{"compound": "monoclinic HfTaO4", "space_group": "P21/c", "method": "PBEsol", "remark": "doubtful", "DOS within ~0.4 eV of EF [states/eV per atom]": 0.449}
{"compound": "MgCd4Zn3O8", "space_group": "Pm", "system": "+2.4% uniaxial strain along [001], other dimensions held", "method": "revTPSS", "remark": "doubtful: the gap is so narrow that the bands may be inverted", "hole effective mass mh* harmonically averaged over directions [m_e]": 0.187}
{"compound": "diamond cubic silicon", "space_group": "Fd-3m", "measured": "band gap 1.1 eV (bulk)", "method": "HSE06", "calculated E_gap [eV]": 1.2}
{"compound": "tetragonal HfTa", "space_group": "P4/mmm", "method": "SCAN", "DOS within ~0.2 eV of EF [states/eV per atom]": 1.294}
{"compound": "trigonal YAl5N6", "space_group": "P-3m1", "method": "PBEsol", "calculated E_gap [eV]": 0.2}
{"compound": "orthorhombic gallium antimonide (GaSb)", "space_group": "Immm", "measured": "GaSb (F-43m): formation enthalpy -9.9 kcal/mol (298 K)", "method": "PBE", "E_f [eV/atom]": 0.0}
{"compound": "Pb2HfRuO6", "space_group": "I4mm", "method": "MACE-MPA-0 (machine-learned potential)", "lowest zone-centre optic mode frequency (negative when imaginary) [1/cm]": -106.8}
{"compound": "beta-InSe", "space_group": "P63/mmc", "system": "at 1 GPa", "method": "PBE+D3(BJ)", "mean atomic volume [Å3/atom]": 28}
{"compound": "orthorhombic ordered Ge0.25Si0.75O2", "space_group": "Immm", "system": "(001) biaxial strain, ε = +0.75%", "method": "RPBE+D3", "elastic strain energy [meV atom⁻¹]": 1.824, "mean in-plane stress σ∥ (positive = tensile) [GPa]": 5.619}
{"compound": "AuHg3", "space_group": "P63/mmc", "method": "PBE+D3(BJ)", "E_f [eV/atom]": 0.1}
{"compound": "rhombohedral Al4NP3", "space_group": "R3m", "method": "r²SCAN", "E_f [eV/atom]": -0.7}
{"compound": "tetragonal Sr5Ag4Al", "space_group": "P4/mmm", "method": "PBEsol", "mean atomic volume [Å3/atom]": 29}
{"compound": "rhombohedral RuAl5", "space_group": "R-3c", "method": "PBE", "DOS within ~0.4 eV of EF [states/eV per atom]": 0.448}
{"compound": "tetragonal La2FeAlO6", "space_group": "P4/mmm", "method": "LDA", "mean atomic volume [Å3/atom]": 11}
{"compound": "Ru5Co", "space_group": "P-6m2", "system": "on the lattice of Ru5Ir", "method": "LDA", "DOS within ~0.2 eV of EF [states/eV per atom]": 0.978, "spin polarisation of the electronic states near the Fermi level [%]": -1.80, "maximum atom-resolved spin moment [μ_B]": 1.155}
{"compound": "NiAs2O6", "space_group": "P-31m", "system": "+2% biaxial strain in the (0001) plane", "measured": "unstrained NiAs2O6 (P-31m): ordered moment 2.11 μB (for Ni)", "method": "PBE", "maximum atom-resolved spin moment [μ_B]": 1.651, "elastic strain energy [meV atom⁻¹]": 10.37, "mean in-plane stress σ∥ (positive = tensile) [GPa]": 8.279}
{"compound": "orthorhombic ordered Hf0.5Zr0.5Si", "space_group": "Pmc21", "method": "MACE-MPA-0 (machine-learned potential)", "mean atomic volume [Å3/atom]": 17}
{"compound": "rhombohedral YTlO3", "space_group": "R32", "method": "PBE", "hole effective mass mh* harmonically averaged over directions [m_e]": 2.048, "GH [GPa]": 38.17, "Hill-averaged Young's modulus [GPa]": 103.8, "second-order elastic constant C11 [GPa]": 200.2, "second-order elastic constant C12 [GPa]": 113.6}
{"compound": "trigonal H2NiO2", "space_group": "P-3m1", "method": "r2SCAN+rVV10", "GH [GPa]": 45.99, "Hill-averaged Young's modulus [GPa]": 114.4, "second-order elastic constant C11 [GPa]": 190.5, "second-order elastic constant C12 [GPa]": 78.48, "second-order elastic constant C13 [GPa]": 32.71, "second-order elastic constant C33 [GPa]": 80.98}
{"compound": "hexagonal cadmium sulphide", "measured": "CdS (F-43m): highest zone-centre phonon 246 cm⁻¹ (film, 4.1 nm, 100 K, in situ resonant Raman)", "method": "PET-MAD-S 1.6 (machine-learned potential)", "remark": "without LO-TO splitting", "top zone-centre optical mode [1/cm]": 301}
{"compound": "rhombohedral bismuth ferrite (BiFeO3)", "space_group": "R3m", "method": "LDA", "remark": "doubtful: it includes the strain energy of another functional's geometry", "E_f [eV/atom]": -1.5}
{"compound": "rhombohedral Sc2SSeTe", "space_group": "R3m", "method": "HSE06", "calculated smallest direct gap [eV]": 2.262}
{"compound": "monoclinic Ti2ZrMoGe4", "space_group": "C2/m", "method": "PBEsol", "calculated E_gap [eV]": 0.0}
{"compound": "cubic Ru2FeSi", "space_group": "Fm-3m", "measured": "ordered moment 3.7 μB (Heusler, L21/B2, for Fe, 4.2 K)", "method": "PBEsol", "DOS within ~0.2 eV of EF [states/eV per atom]": 0.719, "average vF [10⁵ m/s]": 3.190, "spin polarisation of the electronic states near the Fermi level [%]": 38.97, "maximum atom-resolved spin moment [μ_B]": 2.843}